Computed values

At the r2SCAN meta-GGA level, SrCaNI (R3m) shows a polycrystalline transverse sound velocity of 2.634 km/s and a Debye temperature derived from elastic moduli of 297.8 K.

At the DFT-LDA level, cubic Cd3Pu (No. 221) (remark: not the ground state) shows a magnetic moment per atom of 0.00 μB/atom.

At the MACE-MPA-0 (machine-learned potential) level, cubic GaRhLi2 (No. 216) (+1.2% biaxial strain in the (001) plane) shows an E_strained − E_unstrained of 1.117 meV/atom and an average in-plane stress (tensile positive) of 1.111 GPa.

At the r2SCAN meta-GGA level, CrTl (Fd-3m) (remark: doubtful) shows a largest single-site spin moment (m_max) of 4.262 μ_B.

At the AM05 level, tetragonal Ga2Ni3IrCo2 (No. 115) (+1.5% biaxial strain in the (001) plane) shows a magnetic moment per atom of 0.54 μB/atom.

At the DFT-LDA level, La2Ir4GaPb3 (P-4m2) shows a cell volume per atom of 21.5 Å³/atom.

At the SevenNet-0 (machine-learned potential) level, cubic NbTa3Li4O12 (No. 229) shows a lowest q = 0 optical phonon frequency ν_opt (minus sign if imaginary) of -256.3 cm^-1.

According to DFT (PBEsol), hollandite TiO2 has a cell volume per atom of 12.7 Å³/atom. When TiO2 (P42/mnm) is measured, the volume is 10.41 Å³/atom (diffraction).

According to r2SCAN meta-GGA, tetragonal NiPt2Lu (No. 123) has a bulk elastic modulus of 183 GPa.

At the r2SCAN meta-GGA level, monoclinic GaInRb2As2O (No. 8) (at 4 GPa) shows an electron effective mass m* of 0.30 m_0.

At the rev-vdW-DF2 level, orthorhombic V3TeSe (No. 63) (remark: doubtful) shows an electronic DOS in a window of about ±0.2 eV centered on the Fermi energy of 0.799 states/eV per atom.

At the PBEsol+SOC level, PuAl3 (Pm-3m) shows an electronic DOS in a window of about ±0.4 eV centered on the Fermi energy of 1.081 states/eV per atom, a largest single-site spin moment (m_max) of 4.689 μ_B and a magnitude of the largest atomic orbital magnetic moment of 1.928 μ_B.

At the DFT (PBEsol) level, Ba2SrCl6 (P-62m) shows a Debye temperature derived from elastic moduli of 235.9 K.

At the MVS level, tetragonal ReLiO4 (No. 110) (remark: doubtful: the result may have an error that comes from the set-up or the analysis) shows an electron effective mass m* of 3.06 m_0.

According to SevenNet-0 (machine-learned potential), tetragonal PtNiFe2 (No. 123) has a formation energy of -0.07 eV per atom.

At the DFT (PBEsol) level, Mg4Mo3WN8 (Imm2) shows a cell volume per atom of 9.6 Å³/atom.

At the PET-OMat-S (machine-learned potential) level, MgMn2Rh3 (P4/mmm) shows an elastic constant C44 of 85.68 GPa, a Poisson's ratio (Voigt–Reuss–Hill average) of 0.291, a v_L (polycrystal) of 5.224 km/s, a polycrystalline transverse sound velocity of 2.837 km/s and a Debye temperature derived from elastic moduli of 388.5 K.

According to r2SCAN meta-GGA, Cd3Pb2Se5 (Imm2) has a directional harmonic mean hole mass ⟨1/m_h*⟩⁻¹ of 0.871 m_0.

According to r2SCAN meta-GGA, rhombohedral Al4PtCoRh2 (No. 166) has a magnetic moment per atom of 0.20 μB/atom.

According to SevenNet-0 (machine-learned potential), hexagonal MnNbAs (No. 189) (remark: not the ground state) has a bulk elastic modulus of 190 GPa.

At the TASK level, triclinic CaAsP2 (No. 2) (remark: doubtful) shows an electron effective mass m* of 0.31 m_0.

At the r2SCAN meta-GGA level, trigonal Tl2Te (No. 164) shows a theoretical density of 8.163 g cm⁻³, a mean nearest-neighbour distance of 3.248 angstrom, a length of lattice vector a of 4.831 angstrom, a lattice parameter c of 5.398 angstrom and an average Te-site bond length (6 nearest neighbors) of 3.248 angstrom.

According to DFT (PBEsol), orthorhombic Ga2CoGd (No. 65) has a length of lattice vector a of 4.060 angstrom, a cell length b of 17.56 angstrom, a lattice parameter c of 3.944 angstrom, a theoretical density of 8.402 g cm⁻³ and a mean nearest-neighbour distance of 2.541 angstrom.

According to PET-OMAD-S (machine-learned potential), orthorhombic Al3Ga5Sb8 (No. 38) has a Hill shear modulus of 27.31 GPa, a Young's modulus E in the Hill approximation of 68.94 GPa, a Poisson's ratio (Voigt–Reuss–Hill average) of 0.262, a theoretical Vickers hardness (H_v, empirical model) of 4.123 GPa, a v_L (polycrystal) of 4.089 km/s and a polycrystalline transverse sound velocity of 2.321 km/s.